Task: estimate the HSE result for triclinic Ba2ZnB6O12 (P-1).
Answer: calculated direct band gap 6.27 eV and calculated band gap including spin-orbit coupling 6.03 eV

Q: What does HSE give for monoclinic MoBr2Cl2 (C2/m)?
A: The calculated direct band gap is 1.27 eV.

Q: What does r2SCAN+rVV10 give for monoclinic AgSnSbTe3 (P21/m)?
A: The calculated direct band gap is 0.68 eV and the calculated band gap including spin-orbit coupling is 0.31 eV.

Task: estimate the r2SCAN+U result for Ce2Hf2O7 (Fd-3m).
Answer: calculated direct band gap 1.84 eV and calculated band gap including spin-orbit coupling 1.77 eV

When PbBr2 (Pnma) is measured, the optical gap is 3.97 eV (8 K, polarized reflectance) and the band gap is 4.23 eV (from exciton spectrum).
Q: What does HSE give for orthorhombic PbBr2?
A: The calculated direct band gap is 4.18 eV, the calculated band gap including spin-orbit coupling is 3.41 eV and the calculated minimum direct band gap with spin-orbit coupling is 3.50 eV.

Task: estimate the HSE result for tetragonal RaLaMgRuO6 (I-4).
Answer: calculated direct band gap 2.55 eV

Q: What does HSE give for YAg3Sc2S6 (C2/m)?
A: The calculated direct band gap is 2.81 eV and the calculated band gap including spin-orbit coupling is 2.66 eV.

Task: estimate the r²SCAN result for triclinic ZnGa3ON3 (P1).
Answer: calculated direct band gap 1.68 eV

Task: estimate the HSE result for orthorhombic TmCuB5O10 (Ibam) (remark: 4f levels left out).
Answer: calculated direct band gap 4.62 eV

Q: What does HSE give for Dy2Hf2Mo7O28 (C2/c) (remark: 4f levels left out)?
A: The calculated direct band gap is 4.71 eV, the calculated band gap including spin-orbit coupling is 4.67 eV and the calculated minimum direct band gap with spin-orbit coupling is 4.70 eV.

Task: estimate the HSE result for monoclinic Sr6TeSe2S3 (C2/m).
Answer: calculated direct band gap 2.80 eV, calculated band gap including spin-orbit coupling 2.58 eV and calculated minimum direct band gap with spin-orbit coupling 2.69 eV

Task: estimate the HSE result for orthorhombic RbCeAuTe3 (Cmcm).
Answer: calculated direct band gap 1.19 eV, calculated band gap including spin-orbit coupling 0.80 eV and calculated minimum direct band gap with spin-orbit coupling 1.05 eV

Task: estimate the HSE result for triclinic Ag10Ge4O13 (P-1).
Answer: calculated direct band gap 1.21 eV

Q: What does HSE give for Cu6Fe2SnS8 (P-4m2)?
A: The calculated direct band gap is 1.20 eV and the calculated band gap including spin-orbit coupling is 1.04 eV.

Q: What does r2SCAN+rVV10 give for tetragonal FrLiCdSe2 (I-4m2)?
A: The calculated direct band gap is 2.05 eV, the calculated band gap including spin-orbit coupling is 1.91 eV and the calculated minimum direct band gap with spin-orbit coupling is 1.91 eV.

Task: estimate the HSE result for monoclinic K3PrPm2O6 (C2/m) (remark: 4f levels left out).
Answer: calculated direct band gap 5.24 eV

Task: estimate the HSE result for RbTlH2Cl4 (I422).
Answer: calculated direct band gap 5.26 eV, calculated band gap including spin-orbit coupling 4.51 eV and calculated minimum direct band gap with spin-orbit coupling 4.66 eV

Q: What does HSE give for monoclinic Rb3K2IrO6 (C2/m)?
A: The calculated direct band gap is 1.03 eV.

Q: What does HSE give for cubic HfVIrAl (F-43m)?
A: The calculated direct band gap is 1.89 eV and the calculated band gap including spin-orbit coupling is 1.41 eV.

Q: What does HSE give for rhombohedral KTl2AsBr6 (R-3)?
A: The calculated direct band gap is 3.86 eV, the calculated band gap including spin-orbit coupling is 3.51 eV and the calculated minimum direct band gap with spin-orbit coupling is 3.75 eV.

Q: What does HSE give for rhombohedral Ce3AmZr4O14 (R-3m)?
A: The calculated direct band gap is 2.51 eV.

Q: What does r2SCAN+rVV10 give for monoclinic CsTl2AtF2 (P21/m)?
A: The calculated direct band gap is 2.97 eV, the calculated band gap including spin-orbit coupling is 2.34 eV and the calculated minimum direct band gap with spin-orbit coupling is 2.39 eV.

Task: estimate the HSE result for rhombohedral MgMoF6 (R-3).
Answer: calculated direct band gap 2.37 eV

Task: estimate the HSE result for triclinic NaBeCl3 (P-1).
Answer: calculated direct band gap 7.15 eV and calculated band gap including spin-orbit coupling 7.09 eV